crystal & space group & case & theory & remark & result & measured \\
\hline
copper germanium sulphide & No. 44 & under uniaxial strain of -2.25% in the [010] direction & r2SCAN & without LO-TO splitting & highest optical phonon frequency at Γ 408 1/cm & - \\
ordered Na$_{1.5}$Li$_{0.5}$SrO$_2$ & No. 8 & ε$_{biax}$ = +2% in the (100) plane, all other strains zero & r2SCAN+D3(BJ)-ATM & - & theoretical E$_g$ 3.33 eV & - \\
Cd$_2$Sn$_2$ZnSe$_5$ & No. 160 & - & PET-MAD-S 1.6 (machine-learned potential) & - & heat of formation -0.52 eV per atom & - \\
LaInSiGe & P3m1 & - & PBEsol & - & density of electronic states g(E) within roughly 0.4 eV on either side of the Fermi level 0.385 states/eV per atom; G$_{VRH}$ 30.18 GPa; modulus of elasticity (Hill average) 78.95 GPa; highest Γ-point phonon frequency of the simulation cell 296.5 1/cm; alloy formation enthalpy from the P$\bar{3}$m1 parent compounds LaInSi$_2$ and LaInGe$_2$ 6.428 meV/atom; polycrystalline Poisson's ratio ν (Hill average) 0.308 & - \\
Rb$_4$HIBr$_2$ & No. 10 & - & r2SCAN & - & lowest zone-centre optic mode frequency (negative when imaginary) 22.00 1/cm; mean clamped-ion dielectric constant 2.510; mean long-wavelength refractive index 1.584 & - \\
Sr$_4$GeTe$_5$ & No. 139 & - & PBEsol & - & heat of formation -1.35 eV per atom & - \\
Ti$_4$CN$_2$ & No. 119 & - & r2SCAN & - & volume 11.0 Å3/atom & - \\
LaHfP$_2$ & No. 166 & - & LDA & - & density of electronic states g(E) within roughly 0.2 eV on either side of the Fermi level 0.368 states/eV per atom; average Fermi velocity 6.455 10⁵ m/s & - \\
Mg3Zr2TiN6 & C2/m & - & PBEsol & - & volume 10.8 Å3/atom & - \\
AlRu$_2$B$_2$ & No. 127 & - & r2SCAN & - & theoretical E$_g$ 0.00 eV & - \\
ZnLa$_2$N$_2$ & No. 139 & - & r2SCAN & - & heat of formation -1.12 eV per atom & - \\
Pb6CdSTe6 & R3m & - & r2SCAN & - & lowest zone-centre optic mode frequency (negative when imaginary) 12.85 1/cm & - \\
ScPd$_4$AlGa$_2$ & No. 123 & - & r2SCAN & - & volume 15.1 Å3/atom & - \\
bismuth indate & No. 161 & - & PET-MAD-S 1.6 (machine-learned potential) & - & volume 14.4 Å3/atom & BiInO3 (Pna21): volume = 13.99 Å³/atom (diffraction) \\
BaLi$_2$Se$_2$ & No. 139 & - & WC & - & lowest zone-centre optic mode frequency (negative when imaginary) 69.61 1/cm & - \\
ordered Ta$_{1.5}$Nb$_{0.5}$Mo & No. 123 & - & PET-OMat-S (machine-learned potential) & - & G$_{VRH}$ 47.25 GPa; modulus of elasticity (Hill average) 131.6 GPa; stiffness matrix element C11 303.8 GPa; stiffness matrix element C12 162.3 GPa; stiffness matrix element C13 155.6 GPa; stiffness matrix element C33 291.5 GPa & - \\